DFT results

According to PBE+U, K4Ni2VO6 [C2/m] has a volume of 17.1 Å³/atom.
According to PET-OMAD-S (machine-learned potential), Cd4Mg3S2Se5 [R3m] (remark: without LO-TO splitting) has a highest zone-center phonon of 352 cm-1.
According to GGA-PBEsol, B3As2Sb [P3m1] (-2.4% uniaxial strain along [0001]) has a volume of 14.8 Å³/atom.
According to r²SCAN, the titanium molybdenum nitride TiMoN2 [P4/mmm] has a formation energy of -1.05 eV/atom.
According to r²SCAN, the tungsten molybdenum nitride WMoN [R3m] (P = 3 GPa) has a density of states within about 0.2 eV of the Fermi level of 0.521 states/eV per atom and a mean Fermi velocity of 4.031 10⁵ m/s.
According to LDA, Cu2SnS3 (dicopper tin trisulfide) [Cm] (-1% uniaxial strain parallel to [100]) has a calculated band gap of 0.00 eV.
According to GGA-PBE, ordered Sc0.75In0.25N [C2/m] (C2/m chemical order, 46% hetero-pairs) has a density of 5.320 g/cm³, a mean distance to the nearest neighbour of 2.256 Å, a lattice constant a of 11.21 Å, a lattice constant b of 6.447 Å, a lattice constant c of 5.604 Å and a β of the conventional cell of 109.5 °.
At the GGA-PBE level, ScP [Fm-3m] (on the lattice of PrP) shows a bulk modulus of 23 GPa.
According to MACE-MPA-0 (machine-learned potential), BaSrRu2O6 [Imm2] (+2.4% biaxial strain in the (001) plane, other dimensions held) has an energy relative to the unstrained cell of 15.56 meV/atom and a mean in-plane stress, positive in tension of 7.507 GPa.
Experimentally, BiSI (Pnma) has a = 8.46, b = 4.14, c = 10.15 Å (diffraction, on the paper's own axes). Experimentally, unstrained BiSI (Pnma) has a density of 6.87 g/cm³ (298 K, X-ray). At the PBE+D3(BJ) level, demicheleite-(I) (bismuth thioiodide) (-1.5% uniaxial strain parallel to [010]) shows a lattice constant a of 8.478 Å, a lattice constant b of 4.096 Å, a lattice constant c of 10.29 Å, a density of 6.843 g/cm³, a mean distance to the nearest neighbour of 2.826 Å and a shortest distance from I to its first shell of neighbours of 3.219 Å.
At the GGA-PBE level, cubic double perovskite PSN (remark: doubtful) shows a hole mass (harmonic mean over directions) of 1.742 m_e.
According to PET-MAD-S 1.6 (machine-learned potential), the lead silicide Pb3Si5 [P3m1] has a bulk modulus of 37 GPa.
According to SevenNet-l3i5 (machine-learned potential), ordered SnSe0.5S1.5 [R-3m] has a formation energy of -0.36 eV/atom.
According to RPBE, PtPdMn4 intermetallic [R-3m] (remark: not the ground state; doubtful: it includes the strain energy of another functional's geometry) has a formation energy of 0.19 eV/atom.
At the r²SCAN level, the calcium scandium germanide CaSc2Ge2 [P4mm] (remark: doubtful: it includes the strain energy of another functional's geometry) shows a formation energy of -0.53 eV/atom.
At the rev-vdW-DF2 level, ordered GeS0.5Se0.5 [Pmn2_1] (biaxially strained by -1.5% in the (010) plane) shows an electron effective mass of 0.28 m_e.
At the r²SCAN+D3(BJ) level, the tungsten tin rhenium sulfide W2SnReS8 [P3m1] shows a calculated band gap of 0.00 eV.
According to PET-OMAD-S (machine-learned potential), a sheet of ZrTe2 (+3% biaxial strain in its plane) (remark: without LO-TO splitting) has a highest zone-center phonon of 213 cm-1.
At the PET-OMat-S (machine-learned potential) level, ordered Cd0.25Hg0.75Te [P-4m2] (+1.5% [100]/[001] shear strain) (remark: without LO-TO splitting) shows a highest zone-center phonon of 136 cm-1.
At the GFN1-xTB (tight binding) level, CuAu-I Ga0.5Al0.5As (biaxially strained by -2% in the (001) plane) shows a volume of 22.4 Å³/atom.
Measurements on unstrained TiO2 (P42/mnm) find a volume of 10.41 Å³/atom (diffraction). At the PET-MAD-S 1.6 (machine-learned potential) level, TiO2 (titanium(IV) oxide) [P3_221] (+0.8% uniaxial strain parallel to [1-100]) shows a volume of 19.8 Å³/atom.
According to PBE+D3(BJ), ordered In0.4Al0.6As [C2] (biaxially strained by +1% in the (001) plane) has a calculated band gap of 0.70 eV.
According to GGA-PBEsol, Co3Fe intermetallic [Pm-3m] (at the lattice parameters of Pt3Fe) has a magnetic moment of 2.04 μB/atom.
According to GGA-PBE, Li2PbNb2O7 [I4/mmm] has a calculated smallest direct gap of 2.222 eV.